HSE run on orthorhombic NiNbB2 (Pnma) finished: calculated band gap = 0.00 eV
PBEsol+DMFT run on tetragonal FeMnS2 (P-4m2), 2D sheet, 4 layers finished: calculated band gap = 0.00 eV
HSE06+D3 run on AuAlClBr3 (P1), sheet, 2 layers finished: calculated band gap = 3.94 eV
HSE run on ZnZrSc2, thin (110)-oriented layer, about 9 Å thick (on the ordered crystal's own axes), with Y for the outermost Sc finished: calculated band gap = 0.00 eV
HSE06@PBE run on YAuO2 (P63/mmc), (10-10) surface, 6.1 Å film finished: calculated band gap = 3.77 eV
HISS run on rhombohedral NbTa5 (R-3m) finished: calculated band gap = 0.00 eV
HSE run on tetragonal ordered InAs0.5Sb0.5(110) surface (I-42d), 13.4 Å film finished: calculated band gap = 1.09 eV; vs measured: InAs0.5Sb0.5 (alloy, zinc blende, F-43m): band gap = 0.11 eV (film, 5 K, magneto-infrared transmission)
r²SCAN run on cubic GaCoRhHf(110) surface (F-43m), 4.3 Å film finished: calculated band gap = 0.00 eV
optB86b-vdW run on BeGeN2 (Pna21), (100) surface, 12.9 Å film finished: calculated band gap = 1.50 eV; vs measured: bulk BeGeN2 (Pmc21): band gap = 4.9 eV (powder, diffuse reflectance)
HISS run on Ra2AsI (R-3m), (11-20) surface, 9.8 Å film finished: calculated band gap = 1.47 eV
GGA-PBEsol run on InAu2Y, thin (11-20)-oriented layer, about 9 Å thick (on the ordered crystal's own axes) finished: calculated band gap = 0.00 eV
HISS run on Al2BP3, thin (100)-oriented layer, about 7 Å thick (on the ordered crystal's own axes), with As for the outermost P finished: calculated band gap = 1.67 eV
HSE12s run on monoclinic V2Ti3N4(001) surface (C2/m), 12.4 Å film finished: calculated band gap = 0.00 eV
r²SCAN run on monoclinic InRbTe (P21/m) finished: calculated band gap = 0.00 eV
HSE run on tetragonal Ag5Se4(001) surface (I4/m), 8.6 Å film finished: calculated band gap = 0.00 eV
r²SCAN run on monoclinic ordered FeSc2Si1.5Ge0.5 (Cm) finished: calculated band gap = 0.00 eV
mBJ run on monoclinic Tl2SeSO4F2 (Pm) finished: calculated band gap = 4.18 eV
r²SCAN run on monoclinic HgCdGeTe4 (C2) finished: calculated band gap = 1.13 eV
vdW-DF-C09 run on orthorhombic Ba4P2O (Cmce) finished: calculated band gap = 1.17 eV
r2SCANh run on monoclinic ZnBeSiGeAs4 (C2) finished: calculated band gap = 1.48 eV
PBEsol+D3(BJ) run on monoclinic Ga3La (C2/m) finished: calculated band gap = 0.00 eV
HISS+SOC run on orthorhombic PdKH(100) surface (Cmcm), 13.6 Å film finished: calculated band gap = 1.61 eV
GGA-PBEsol run on LaCo2Ga5 (Immm), (010) surface, 6.8 Å film finished: calculated band gap = 0.00 eV
HSE run on tetragonal SnCo8(100) surface (I4/mmm), 11.3 Å film finished: calculated band gap = 0.00 eV